Task: estimate the DFT-r2SCAN result for La3LuO6 [#8] (remark: doubtful).
Answer: hole effective mass (harmonic mean over directions) 2.708 mₑ

Q: What does DFT-HSE06 give for neutral interstitial Sb (Sb_i) in Sc4C2SbP [#187] (32 atoms per supercell)?
A: The DOS near E_F (about ±0.4 eV) is 0.159 states/eV per atom.

Q: What does DFT-HSE06 give for a neutral missing Se atom (v_Se) (site 1 of 2) in KBiSe2 [#160] (28 atoms per supercell)?
A: The calculated largest energy gap near the Fermi level is 1.267 eV and the calculated E_LUMO − E_HOMO is 1.267 eV.
Experiment gives undoped KBiSe2 (R-3m) a band gap of 1.09 eV (powder, diffuse reflectance).

Q: What does DFT-HSE06 give for the RaGaAs(11-20) surface [#156] (t_film = 6.5 Å)?
A: The calculated lowest direct bandgap is 0.929 eV.

Task: estimate the PET-OMat-S+D3(BJ) (machine-learned potential) result for a free-standing 2D crystal of WMo3Se4Te4 [#8] (1-layer-thick film).
Answer: cleavage energy E_cl 0.60 J/m²

Task: estimate the DFT-r2SCAN result for a neutral Rb vacancy in RbGeBr2I [P21/m] (30-atom cell, from the pure elements).
Answer: ΔE_f 4.63 eV

Q: What does DFT-HSE06 give for a Nb-on-Ge substitution (Nb_Ge) in ZnGeO3 ilmenite (substituted fraction x = 1/8) (remark: doubtful: it includes the strain energy of another functional's geometry)?
A: The substitutional energy is -1.56 eV.

Q: What does DFT-PBEsol give for a (001) thin film of MoNiB2 (≈13-Å-thick layer with the outermost Ni substituted by Ir, indices in the ordered crystal's lattice basis)?
A: The mean NN distance is 1.978 Å, the out-of-plane distance between the outermost atoms is 12.74 Å and the shortest interatomic distance between a substituted site and the remainder of the film is 2.095 Å.

Task: estimate the DFT-r2SCAN result for a neutral missing Ag atom (v_Ag) (next to 11 Ag and 1 Ir) in IrAg8 [#139] (27 atoms per supercell).
Answer: DOS near E_F (about ±0.4 eV) 0.454 states/eV per atom

Task: estimate the SevenNet-0 (machine-learned potential) result for Co2CuAg3Al4 [Amm2].
Answer: formation enthalpy 0.14 eV/atom

Q: What does rVV10 give for a sheet of Hf2Zr3Se7Te3 [Cm] (2 layers)?
A: The work function Φ is 5.10 eV.

Q: What does MACE-MPA-0 (machine-learned potential) give for FeIr2Rh [#25] (remark: not the ground state)?
A: The bulk modulus K is 287 GPa.